First-principles data

MnCo2Zn [Fm-3m] | PBEsol+SOC | calculated energy gap: 0.00 eV
tetragonal CsCoC₄O₄ [I4̄, tetragonal], under biaxial strain of -1% in the (001) plane | HSE06 hybrid DFT | calculated energy gap: 4.99 eV
β-mercury sulfide | HSE06+D3(BJ) | calculated energy gap: 0.47 eV [experimental value: HgS (F-43m): optical gap = 0.54 eV (film, absorption edge from transmission and reflection)]
monoclinic CrAsS₂ [C2/m, monoclinic], in the unit cell of CrSbS₂ | HSE12s | calculated energy gap: 0.00 eV
rhombohedral ordered Hf₀.₅Ti₀.₅NiSi [R3m, rhombohedral], (0001) biaxial strain, ε∥ = -1.5%, ε⊥ = 0 | HSE06 hybrid DFT | calculated energy gap: 0.97 eV
rhombohedral BaTiO3 [R3m] | QSGW | calculated energy gap: 4.86 eV [experimental value: BaTiO3 (P4mm): band gap = 3.3 eV (n-type)]
tetragonal YbMnSb₂ [P4/nmm, tetragonal], parallel spins | DFT (PBEsol) (remark: 4f levels left out) | calculated energy gap: 0.00 eV
monoclinic ordered Cd₀.₄Hg₀.₆S₀.₄Te₀.₆ [Cm, monoclinic] | HSE06 hybrid DFT | calculated energy gap: 0.22 eV
rhombohedral K₅AgAs₂ [R3̄m, rhombohedral] | HSE06 hybrid DFT | calculated energy gap: 1.22 eV
trigonal InGa₅AsSb₅ [P3m1, trigonal], uniaxial [0001] strain of +2.4%, laterally clamped | PBEsol0 | calculated energy gap: 0.93 eV
Ga3B3N4P2 [P3m1] | rev-vdW-DF2 | calculated energy gap: 0.00 eV
rhombohedral TiSn₃S₇Se [R3m, rhombohedral], -2% strain applied along the [0001] axis | evGW@r²SCAN | calculated energy gap: 1.52 eV